DFT (PBEsol) run on monoclinic GaInAlBAs4 in Pm, monoclinic finished: E_f = -0.10 eV atom⁻¹
DFT (PBEsol) run on orthorhombic NiRuMo2 in Cmmm, orthorhombic finished: E_f = 0.02 eV atom⁻¹
LDA+SOC run on tetragonal AgPd2W in P4/mmm, tetragonal, (001) in-plane biaxial strain of -0.75% finished: calculated Eg = 0.00 eV
revTPSS run on tetragonal ordered MgSe0.5Te0.5 in I-42d, tetragonal, pressurized to 3 GPa finished: calculated Eg^dir = 2.867 eV
PBEsol+SOC run on rhombohedral TiMgSe3 in R-3, rhombohedral finished: E_f = -1.09 eV atom⁻¹
r2SCAN meta-GGA run on Y2C electride in R-3m, rhombohedral, biaxially strained by +1.6% in the (0001) plane, cell otherwise fixed (remark: without LO-TO splitting) finished: highest phonon wavenumber at q = 0 (without LO–TO splitting) = 381 cm-1
HSE12 run on hexagonal GaFe3Sb2 in P6/mmm, hexagonal finished: near-Fermi-level density of states (DOS, window half-width ≈ 0.4 eV) = 0.376 states/eV per atom, maximum atom-resolved spin moment = 3.191 μB
r2SCAN+rVV10 run on monoclinic HfSTe in C2/m, monoclinic finished: near-Fermi-level density of states (DOS, window half-width ≈ 0.2 eV) = 0.110 states/eV per atom
r2SCAN meta-GGA run on tetragonal Mn4Ce4SiGe3 in I4mm, tetragonal, pressurized to 20 GPa finished: relative volume change = -14.40 %
DFT (PBEsol) run on PdCu2In in P4/mmm finished: C13 = 130.6 GPa, C33 = 169.4 GPa, C44 = 70.93 GPa, ħω_p (directional average) = 6.915 eV, Drude plasma frequency for light polarized in the basal plane = 7.303 eV, free-carrier plasma energy in the c direction = 6.065 eV
DFT (PBEsol) run on monoclinic Cd4SSe2Te in P2/m, monoclinic finished: shear modulus (VRH average) = 28.86 GPa, VRH Young's modulus = 75.96 GPa, VRH Poisson's ratio = 0.316, polycrystalline P-wave velocity = 3.923 km s⁻¹, transverse elastic wave velocity in the polycrystal = 2.034 km s⁻¹, elastic-constant Debye temperature TD = 238.9 K
DFT (PBEsol) run on Z-phase CrTaN, (001) in-plane biaxial strain of +0.75% finished: cell volume per atom = 11.0 Å³ per atom
r2SCAN+D3(BJ) run on AlIn3Te8 in C2/m, on the lattice of AlIn3Se8 finished: ⟨dNN⟩ = 2.758 angstrom, mean distance between the Te site and its first-shell neighbors = 2.799 angstrom
TM run on Y4BiAsO4 in Cmmm finished: calculated Eg = 0.00 eV
DFT-LDA run on orthorhombic PtRuO4 in Cmmm, orthorhombic finished: near-Fermi-level density of states (DOS, window half-width ≈ 0.4 eV) = 0.569 states/eV per atom
HSE06 hybrid DFT run on hexagonal PdCaTe in P-6m2, hexagonal finished: calculated Eg = 0.00 eV
LDA+U run on tetragonal Cu2SiO4 in I-42d, tetragonal finished: magnetic moment per atom = 0.29 μB/atom
HSE06 hybrid DFT run on tetragonal ZnRuTi2 in P4/mmm, tetragonal, -1% uniaxial deformation along [001] finished: lowest zone-centre optic mode frequency (negative when imaginary) = 160.2 cm-1
r2SCAN meta-GGA run on tetragonal CuZr2As4 in P-4m2, tetragonal, (001) in-plane biaxial strain of +1.5% (remark: without LO-TO splitting) finished: highest phonon wavenumber at q = 0 (without LO–TO splitting) = 229 cm-1
DFT (PBEsol) run on rhombohedral Ga3InP2Sb2 in R3m, rhombohedral, under +1.5% shear between [11-20] and [1-100] finished: lowest zone-centre optic mode frequency (negative when imaginary) = 27.18 cm-1
LDA+U run on rhombohedral ErCsS2 in R-3m, rhombohedral, (0001) in-plane biaxial strain of +1.2% finished: magnetic moment per atom = 0.75 μB/atom
HSE06 hybrid DFT run on hexagonal BN in P-6m2, hexagonal, pressurized to 3 GPa finished: calculated Eg^dir = 5.735 eV [expt.: BN (hexagonal (h-BN), P63/mmc): smallest direct gap 6.45 eV (film, doped, 300 K, photocurrent excitation spectroscopy)]
HSE06 hybrid DFT run on tetragonal NiCu2W in P4/mmm, tetragonal finished: near-Fermi-level density of states (DOS, window half-width ≈ 0.2 eV) = 0.869 states/eV per atom, average vF = 3.716 10⁵ m/s, C11 = 247.7 GPa, C12 = 263.0 GPa, C13 = 136.9 GPa, C33 = 259.6 GPa
SG4 run on MgHgS2 in C2/m finished: shear modulus (VRH average) = 15.79 GPa, VRH Young's modulus = 40.81 GPa, VRH Poisson's ratio = 0.293, polycrystalline P-wave velocity = 3.092 km s⁻¹, transverse elastic wave velocity in the polycrystal = 1.674 km s⁻¹
DFT (PBEsol) run on trigonal Al6PAs3Sb2 in P3m1, trigonal (remark: without LO-TO splitting) finished: highest phonon wavenumber at q = 0 (without LO–TO splitting) = 428 cm-1
SevenNet-0 (machine-learned potential) run on cubic ScLa3S4 in Pm-3m, cubic finished: E_f = -2.02 eV atom⁻¹
MACE-MPA-0 (machine-learned potential) run on tetragonal NbTi2Sb in P4/mmm, tetragonal finished: shear modulus (VRH average) = 51.66 GPa, VRH Young's modulus = 137.6 GPa, C11 = 186.8 GPa, C12 = 122.6 GPa, C13 = 94.42 GPa, C33 = 232.9 GPa
DFT (PBEsol) run on trigonal GaIn3SbAs3 in P3m1, trigonal (remark: without LO-TO splitting) finished: highest phonon wavenumber at q = 0 (without LO–TO splitting) = 233 cm-1
r2SCAN meta-GGA run on monoclinic BiAgBaS3 in P2_1/m, monoclinic finished: mean distance between the S site and its first-shell neighbors = 2.967 angstrom
M06-SX run on orthorhombic VCsTe3 in C222_1, orthorhombic, constrained to the CsVSe3 lattice finished: calculated Eg = 0.00 eV
WC run on BaLa2ZrO6 in R3 finished: E_f = -3.49 eV atom⁻¹
PBEsol0 run on triclinic AlGaIn2Sb3As in P1, triclinic, biaxially strained by +2% in the (001) plane, cell otherwise fixed finished: calculated Eg^dir = 1.266 eV, strain energy Es = 9.128 meV atom⁻¹, average of the two in-plane principal stresses (tension taken as positive) = 2.395 GPa